Calculated properties

- AgCoMnGe in F-43m, #216: SCAN net magnetic moment 1.46 μB per atom
- SnSiO4 in C2221, +1.6% uniaxial strain along [100]: LDA calculated smallest direct gap 2.779 eV
- V₅B₂Si in I4/mcm, #140, -2% [110] uniaxial strain: r2SCAN lattice constant a 5.710 Å, lattice constant c 10.75 Å, density 5.773 g/cm³, mean distance to the nearest neighbour 2.162 Å, shortest distance from V to its first shell of neighbours 2.215 Å, longest distance from V to its first shell of neighbours 2.687 Å [measured: unstrained V5B2Si (T2, I4/mcm): a = 5.81, c = 10.79 Å (X-ray powder diffraction)]
- SnSi₂O₆ in C2, #5: WC volume 13.3 Å³ per atom
- NbAlSr₂O₆ in P4/mmm, #123: LAK calculated smallest direct gap 1.592 eV
- MgSiN2 in P3m1: PBEsol bulk modulus 159 GPa [measured: MgSiN2 (Pna21): bulk modulus = 184 GPa (powder)]
- Hf2Mo2CN3 in R-3m: WC density of states within about 0.2 eV of the Fermi level 0.448 states/eV per atom
- Pd₂Co₂GeSi₃ in Pm, #6: PET-OMat-S (machine-learned potential) lowest optical phonon at the zone centre (negative if imaginary) 117.1 cm⁻¹
- Hf3C2 in P63/mmc: r2SCAN density 12.33 g/cm³, mean distance to the nearest neighbour 2.236 Å, lattice constant a 3.266 Å, lattice constant c 16.31 Å, mean distance from the Hf site to its first shell of neighbours 2.275 Å
- AlNaS₂ in I4₁/amd, #141: HSE06@PBE calculated band gap 3.08 eV
- CuPt-ordered Ga2PAs in R3m: SevenNet-l3i5 (machine-learned potential) volume 22.1 Å³ per atom
- In₂ZnTe₄ in I-4, #82: PBE+D3 calculated band gap 0.84 eV [measured: band gap = 1.4 eV (indirect, photoconductivity)]
- ReCl₆ in R-3, #148, at p = 4 GPa: rev-vdW-DF2 density of states within about 0.2 eV of the Fermi level 0.607 states/eV per atom, spin polarisation near the Fermi level 40.88 %, largest spin moment on one atom 0.681 μB
- Zr₂S₃Se, two-dimensional crystal: LDA ionization potential 6.20 eV
- Ag11CuSn4 in Fmm2, +3% biaxial strain in the (010) plane: r2SCAN longest distance from Ag to its first shell of neighbours 3.182 Å, strain normal to the (010) plane -2.733 %
- AlAuY₂Te₅ in P3m1, #156: rev-vdW-DF2 lattice constant a 4.248 Å, lattice constant c 17.10 Å, density 6.462 g/cm³, mean distance to the nearest neighbour 2.930 Å, shortest distance from Y to its first shell of neighbours 2.953 Å, longest distance from Y to its first shell of neighbours 3.225 Å
- InScN2 in P3m1: PET-OMAD-S (machine-learned potential) lowest optical phonon at the zone centre (negative if imaginary) 114.9 cm⁻¹
- zinc-blende GaN in F-43m, #216, at p = 4.5 GPa: HSE06 calculated band gap 2.98 eV [measured: GaN (zincblende, F-43m) at ambient pressure: band gap = 3.3 eV (0 K, direct)]
- Zn₂SSe in Ima2, #46: PBEsol+D3(BJ) volume 20.8 Å³ per atom
- Sr4PtO6 in R-3c, -1% uniaxial strain along [1-100]: SevenNet-0 (machine-learned potential) energy relative to the unstrained cell 0.492 meV/atom, uniaxial stress, positive in tension -1.048 GPa
- AlGaInP₃ in Imm2, #44: GFN1-xTB (tight binding) volume 23.1 Å³ per atom
- Sn₂GeC in Pm, #6: PET-OMat-S (machine-learned potential) (remark: without LO-TO splitting) highest zone-center phonon frequency 927 cm⁻¹
- Si6C5Ge in Cm: PET-OMAD-S (machine-learned potential) volume 11.7 Å³ per atom
- In₆Te₂Se₃S in Cm, #8: LDA (remark: doubtful: the gap is so narrow that the bands may be inverted) mean electron effective mass 0.07 electron masses
- Zn₂AuPd₄Sc in R-3m, #166: PBE lowest optical phonon at the zone centre (negative if imaginary) 59.21 cm⁻¹
- BaSr2Ru3O9 in P4/mmm, +1.6% biaxial strain in the (100) plane, other dimensions held: PBEsol net magnetic moment 0.35 μB per atom
- Cd₂TeSe in Cm, #8, +3% [010] uniaxial strain: r2SCAN mean electron effective mass 0.09 electron masses
- SnPbTe₂ in P4/mmm, #123: vdW-DF-cx (remark: doubtful: the gap is so narrow that the bands may be crossed or inverted) calculated band gap 0.11 eV
- Ge₅Si in Imm2, #44, under biaxial strain of -0.75% in the (001) plane: r2SCAN (remark: doubtful) mean electron effective mass 0.13 electron masses
- Ta₄Si₃Ge in Pmmm, #47: PET-OMat-S (machine-learned potential) shear modulus (Hill average) 76.55 GPa, Young's modulus (Hill average) 199.4 GPa, Poisson's ratio (Hill average) 0.302, longitudinal speed of sound in a polycrystal 4.889 km/s, transverse speed of sound in a polycrystal 2.602 km/s, elastic Debye temperature 342.3 K
- V₂Nb₂TaN₅ in R3m, #160, at p = 4 GPa: PBE density of states within about 0.2 eV of the Fermi level 0.630 states/eV per atom
- NbLi₄O₄ in I4/m, #87: PBEsol volume 10.6 Å³ per atom